ZrNi$_{6}$Zn (P-6m2), in the TiNi$_{6}$Zn lattice by PBEsol => electronic density of states near the Fermi level (within about 0.2 eV) 1.089 states/eV per atom
Mg$_{2}$LaTaO$_{6}$ (R-3), 7.5 GPa by PBEsol => median optical transition energy 8.148 eV
C$_{24}$H$_{16}$F$_{4}$I$_{2}$N$_{2}$ (P-1), uniaxially strained by +2.4% along [010], zero transverse strain by rVV10 => strain-induced change in total energy 0.310 meV atom⁻¹, σ$_{uniaxial}$ (tensile > 0) 0.353 GPa
TiTa$_{2}$Si$_{2}$ (P4/mbm) by r2SCAN => cell parameter a 6.631 Å, unit cell dimension c 3.496 Å, volumetric mass density 10.07 g/cm^3, mean nearest-neighbour (NN) spacing 2.505 Å
TiAl$_{7}$ (Fm-3m), biaxial ε$_{∥}$ = +2%, (001) plane by PBEsol => volume 16.3 Å3/atom
W$_{2}$TiO$_{6}$ (P-6m2) by MS1 => electronic density of states near the Fermi level (within about 0.2 eV) 0.204 states/eV per atom
MnFe3N4 (P-43m) by r2SCAN (remark: doubtful: two programs disagree under PBEsol) => enthalpy of formation -0.12 eV atom⁻¹
NbSn$_{2}$S$_{5}$Se (P3m1), -2.25% strain applied along the [11-20] axis by LDA => electronic density of states near the Fermi level (within about 0.2 eV) 0.272 states/eV per atom
LTO lanthanum cuprate, biaxial ε$_{∥}$ = +3%, (001) plane by optB88-vdW => electronic density of states near the Fermi level (within about 0.4 eV) 0.149 states/eV per atom
CsLaTe$_{2}$ (P6$_{3}$/mmc) by MACE-MPA-0 (machine-learned potential) => bulk modulus K 27 GPa
Zr2SnS6 (P-3m1) by rev-vdW-DF2 => effective mass of electrons 0.53 mₑ
Ti$_{2}$NbS$_{3}$Te$_{3}$ (P3m1), in the Hf$_{2}$NbS$_{3}$Te$_{3}$ lattice by r2SCAN+D3(BJ) => electronic density of states near the Fermi level (within about 0.2 eV) 0.688 states/eV per atom
MgCdHg$_{2}$Se$_{4}$ (R3m), R3m configuration, 10% heteroatomic pairs by r2SCAN => volume 28.6 Å3/atom
HgN$_{4}$H$_{8}$Cl$_{2}$ (C2/m), in the ZnN$_{4}$H$_{8}$Cl$_{2}$ lattice by DD-r2SCANH => calculated E$_{g}$ 5.70 eV
Sc$_{4}$Ir$_{3}$ (R-3m), uniaxially strained by +1% along [11-20], zero transverse strain by HSE06 => electronic density of states near the Fermi level (within about 0.2 eV) 0.555 states/eV per atom, strain-induced change in total energy 1.197 meV atom⁻¹, σ$_{uniaxial}$ (tensile > 0) 1.990 GPa
Rb$_{3}$NbSe$_{3}$Te (Cc) by r2SCAN => effective mass of electrons 1.08 mₑ
AgSn (P6/mmm) by PBEsol => enthalpy of formation 0.08 eV atom⁻¹
TaW$_{5}$Mo$_{4}$ (P4/mmm), biaxial ε$_{∥}$ = +1.5%, (001) plane by PET-OMAD-S (machine-learned potential) => strain-induced change in total energy 9.424 meV atom⁻¹, mean biaxial stress (tension positive) 6.326 GPa
Pb$_{4}$SnS$_{3}$Se$_{2}$ (I4/mmm), -2% strain applied along the [110] axis by PET-MAD-S 1.6 (machine-learned potential) => strain-induced change in total energy 4.546 meV atom⁻¹, σ$_{uniaxial}$ (tensile > 0) -2.698 GPa
CoVO$_{3}$F (Cmc2$_{1}$) by r2SCAN => calculated gap between occupied and unoccupied bands at the sampled k-points (may overestimate the band gap, reported as 0 below 0.1 eV) 0.55 eV
NaCl-type mercuric selenide by mBEEF => electronic density of states near the Fermi level (within about 0.2 eV) 0.525 states/eV per atom, Fermi-surface average of v$_{F}$ 6.265 10⁵ m/s
LaZn3Al (I4mm), -0.8% uniaxial strain along [110] by r2SCAN => volume 19.6 Å3/atom
C$_{4}$H$_{12}$Br$_{4}$FeAs (F-43m), 2 GPa by LDA => effective mass of electrons 6.41 mₑ
Mn$_{2}$CoGe (P4/mmm), biaxial ε$_{∥}$ = +3%, (001) plane by PBEsol+SOC => total magnetic moment per atom 1.35 μB/atom [observed: unstrained Mn2CoGe (F-43m): saturation moment per atom 0.7475 μB (polycrystal, 5 K, SQUID)]